LDA predicts that orthorhombic InAg<sub>3</sub>O<sub>2</sub> (space group Cmce) has a volume of 17.7 Å³ per atom.
PBEsol predicts that Ga3PAsSb (space group Cm) has a calculated smallest direct gap of 0.331 eV.
PBEsol gives rhombohedral Ga<sub>3</sub>AlPAs<sub>3</sub> (space group R3m) a hole mass (harmonic mean over directions) of 0.136 m_e.
PBEsol predicts that trigonal ordered In<sub>0.5</sub>Ga<sub>0.5</sub>Sb (space group P3m1) (keeping the InAlSb<sub>2</sub> lattice) has an elastic constant C44 of 19.75 GPa, a Poisson's ratio (Hill average) of 0.271, a longitudinal speed of sound in a polycrystal of 3.691 km/s, a transverse speed of sound in a polycrystal of 2.070 km/s and an elastic Debye temperature of 216.4 K.
r2SCAN predicts that a 2D sheet of ReWTe<sub>3</sub>S has a work function of 4.68 eV.
LDA predicts that a 2D sheet of ZrSnS<sub>2</sub>Se<sub>2</sub> (remark: doubtful) has a work function of 6.34 eV.
rSCAN predicts that LiPt4Au2Cd (space group Pmmm) has a density of states within about 0.2 eV of the Fermi level of 0.409 states/eV per atom.
PBE gives rhombohedral Co<sub>3</sub>NiAl<sub>4</sub> (space group R3) a volume of 12.2 Å³ per atom.
PBEsol gives cubic ordered Ga<sub>0.5</sub>Al<sub>0.5</sub>As (space group F-43m) a volume of 22.8 Å³ per atom.
GFN1-xTB (tight binding) gives rock-salt VC (space group Fm-3m) ((001) in-plane biaxial strain of -2%) a lowest optical phonon at the zone centre (negative if imaginary) of 385.9 cm⁻¹.
PBEsol gives VMoSi (space group P-62m) (at 3 GPa) a lattice constant a of 6.770 Å, a lattice constant c of 3.098 Å, a density of 7.088 g/cm³, a mean distance to the nearest neighbour of 2.480 Å and a mean distance from the V site to its 11 nearest neighbours of 2.717 Å.
PBE predicts that wurtzite BeTe ((0001) in-plane biaxial strain of -3.6%) has a calculated band gap of 1.84 eV. In experiments on unstrained BeTe (F-43m), the band gap is 2.8 eV.
r2SCAN predicts that defect chalcopyrite ZnGa<sub>2</sub>Se<sub>4</sub> ((001) in-plane biaxial strain of +1%) has a volume of 24.4 Å³ per atom.
PET-OMat-S (machine-learned potential) predicts that fcc Hf has a longitudinal speed of sound in a polycrystal of 3.264 km/s, a transverse speed of sound in a polycrystal of 1.723 km/s and an elastic Debye temperature of 203.4 K. In experiments on Hf (P63/mmc), the longitudinal speed of sound is 3840 m/s (polycrystal). In experiments on Hf (hcp, P63/mmc), the transverse speed of sound is 2000 m/s. In experiments on Hf (phase not stated), the Debye temperature is 252 K (low temperature limit).
MACE-MPA-0 (machine-learned potential) gives monoclinic CoFe (space group Cm) (uniaxial strain ∥ [100]: +2.4%) a volume of 11.7 Å³ per atom. In experiments on unstrained CoFe (Pm-3m), the volume is 11.66 Å³/atom (diffraction).
EAM (force field) predicts that CoNi2Cu (space group P2/m) (-1.6% uniaxial strain along [010]) has an energy relative to the unstrained cell of 2.023 meV/atom and a uniaxial stress, positive in tension of -3.725 GPa.
MACE-MPA-0+D3(BJ) (machine-learned potential) gives monoclinic LiCuAg<sub>6</sub>O<sub>4</sub> (space group C2) ((010) in-plane biaxial strain of -1%) (remark: doubtful) a volume of 14.0 Å³ per atom.
SevenNet-l3i5 (machine-learned potential) predicts that monoclinic PdNiZnAg (space group Cm) has a lowest optical phonon at the zone centre (negative if imaginary) of 85.38 cm⁻¹.
MS2 gives a sheet of TaMoTe4 a density of states within about 0.2 eV of the Fermi level of 0.669 states/eV per atom.
HSE06 gives PbTiO3 (space group P63/mmc) a calculated band gap of 3.18 eV.
rev-vdW-DF2 predicts that Al3B3N5Sb (space group Amm2) has a volume of 12.6 Å³ per atom.
r2SCAN+D3(BJ) predicts that orthorhombic Al<sub>3</sub>B<sub>5</sub>N<sub>8</sub> (space group Amm2) has a longest distance from B to its first shell of neighbours of 1.521 Å.
r2SCAN predicts that cubic CaLaTa<sub>2</sub>O<sub>6</sub> (space group Fm-3m) (remark: doubtful: it includes the strain energy of another functional's geometry) has a formation energy of -3.01 eV per atom.
PBE gives rhombohedral PbSc<sub>2</sub>B<sub>2</sub>S<sub>7</sub> (space group R32) a mean electron effective mass of 2.49 electron masses.
LDA gives rhombohedral NaLiNb<sub>2</sub>Se<sub>6</sub> (space group R32) a calculated band gap of 0.00 eV.
r2SCAN gives rhombohedral Rb<sub>2</sub>O<sub>6</sub>IBr (space group R3m) a calculated smallest direct gap of 3.813 eV.
PBEsol gives K5AgSe3 (space group P-62m) (+1.5% biaxial strain in the (0001) plane) (remark: doubtful) a lowest optical phonon at the zone centre (negative if imaginary) of 35.03 cm⁻¹, a mean electronic relative permittivity of 4.339 and a long-wavelength refractive index (mean over directions) of 2.083.
LDA (VWN) gives rutile-type SiO<sub>2</sub> (uniaxial strain ∥ [110]: +3%) a calculated band gap of 5.07 eV. In the lab, unstrained SiO2 (P42/mnm) shows an optical gap of 8.75 eV (single crystal, 290 K, optical absorption threshold).
PBE gives RuOs (space group Cmmm) a density of states within about 0.2 eV of the Fermi level of 1.356 states/eV per atom, a mean Fermi velocity of 4.981 10⁵ m/s, a spin polarisation near the Fermi level of 10.01 % and a largest spin moment on one atom of 0.642 μB.
PBE gives NaSrIn3P4 (space group P-43m) a Poisson's ratio (Hill average) of 0.365, a longitudinal speed of sound in a polycrystal of 4.051 km/s, a transverse speed of sound in a polycrystal of 1.867 km/s and an elastic Debye temperature of 205.5 K.
MS2 gives cubic La<sub>2</sub>FeVS<sub>6</sub> (space group Fm-3m) a density of states within about 0.2 eV of the Fermi level of 0.721 states/eV per atom, a spin polarisation near the Fermi level of 99.25 % and a largest spin moment on one atom of 1.346 μB.
revPBE gives cubic Cr<sub>6</sub>SiAs (space group Pm-3) (remark: doubtful) a density of states within about 0.2 eV of the Fermi level of 0.733 states/eV per atom.